Computed values

ZnHfN2 (R-3m, rhombohedral) was studied in r2SCAN, where its volume per atom equals 13.7 Å3/atom. Within r2SCAN, Ti2Si (I4/mcm, tetragonal) is found to have a volume per atom of 15.5 Å3/atom. Within PBEsol, TiBi (P213) is found to have a volume per atom of 20.9 Å3/atom. Within PET-MAD-S 1.6 (machine-learned potential), SnGe3 (Pmm2, orthorhombic) is found to have a volume per atom of 26.0 Å3/atom. In3Al2PN3As (Pm, monoclinic) was studied in PET-OMAD-S (machine-learned potential) (remark: doubtful: the cells may differ in a second way, such as a distortion that only some of them made, so their differences needn't come from the stated change), where its volume per atom equals 18.0 Å3/atom. Hf3TiZr4O4 (P3m1, trigonal) was studied in r2SCAN, where its volume per atom equals 15.3 Å3/atom. CrRh8 (I4/mmm) was studied in r²SCAN+rVV10, where its volume per atom equals 13.3 Å3/atom. MgAg2GeO4 (I-4, tetragonal) was studied in MACE-MPA-0 (machine-learned potential), where its volume per atom equals 14.5 Å3/atom. CaMgYZn (P4mm, tetragonal) was studied in PBEsol, where its volume per atom equals 25.5 Å3/atom. Within PET-OMat-S+D3(BJ) (machine-learned potential), BaLaCuS3 (Cmcm) is found to have a volume per atom of 24.3 Å3/atom. Sc2Ag3Ga2 (Cmmm, orthorhombic) was studied in r2SCAN, where its volume per atom equals 18.2 Å3/atom. Within PBEsol, Heusler ZrNi2In is found to have a volume per atom of 15.1 Å3/atom. V6CrRu (P4/mmm, tetragonal) was studied in OFR2, where its volume per atom equals 12.7 Å3/atom. Y4Sb3Bi (Pm-3m, cubic) was studied in PBEsol, where its volume per atom equals 28.9 Å3/atom. MgZr5ScSn (Amm2, orthorhombic) was studied in PET-OMat-S (machine-learned potential), where its volume per atom equals 22.5 Å3/atom. Within PBEsol, MoPt3Cu2 (P4/mmm, tetragonal) is found to have a volume per atom of 13.8 Å3/atom. Within r2SCAN, Sn2CdS3 (I4/mmm, tetragonal) is found to have a volume per atom of 23.8 Å3/atom. Within HSE06, CsOsNO3 (Pnma, orthorhombic) is found to have a volume per atom of 21.8 Å3/atom. When CsOsNO3 (Pnma) is measured, the volume is 20.53 Å³/atom (diffraction). Ca2AuO2Br (R-3m, rhombohedral) was studied in PBEsol, where its volume per atom equals 19.4 Å3/atom. Within r2SCAN, BeCd2SeTe2 (Imm2) is found to have a volume per atom of 28.5 Å3/atom. Within PBEsol, ZrNiB4 (Cmmm) is found to have a volume per atom of 8.7 Å3/atom. AgIn8 (I4/mmm, tetragonal) was studied in r2SCAN, where its volume per atom equals 24.9 Å3/atom. Within MACE-MPA-0 (machine-learned potential), Cs3RbNa2As2 (P3m1, trigonal) is found to have a volume per atom of 42.6 Å3/atom. Ta4Ru2NiPdSn4 (I-4, tetragonal) was studied in MACE-MPA-0 (machine-learned potential), where its volume per atom equals 19.3 Å3/atom. Heusler MnCo2Si was studied in MACE-MPA-0 (machine-learned potential), where its volume per atom equals 11.0 Å3/atom. In experiments on MnCo2Si (Fm-3m), the volume is 11.09 Å³/atom (diffraction). In3AsS2 (Immm, orthorhombic) was studied in r2SCAN, where its volume per atom equals 22.5 Å3/atom. TiAuCuIn (F-43m, cubic) was studied in MACE-MPA-0 (machine-learned potential), where its volume per atom equals 17.0 Å3/atom. Within r2SCAN, Fe2SiGe7As3P5 (P1, triclinic) is found to have a volume per atom of 17.9 Å3/atom. Within PBEsol, TlSe-type InGaTe2 is found to have a volume per atom of 28.5 Å3/atom. Within PBEsol, monazite-type lead(II) selenate is found to have a volume per atom of 15.0 Å3/atom. As measured, PbSeO4 (P21/c) has a volume of 14.95 Å³/atom (diffraction). Within HSE06, Au2AsPO8 (C2) is found to have a volume per atom of 15.3 Å3/atom. Within r2SCAN, TiPt3 (I4/mmm, tetragonal) is found to have a volume per atom of 15.1 Å3/atom. When TiPt3 (P-3m1) is measured, the volume is 14.61 Å³/atom (diffraction).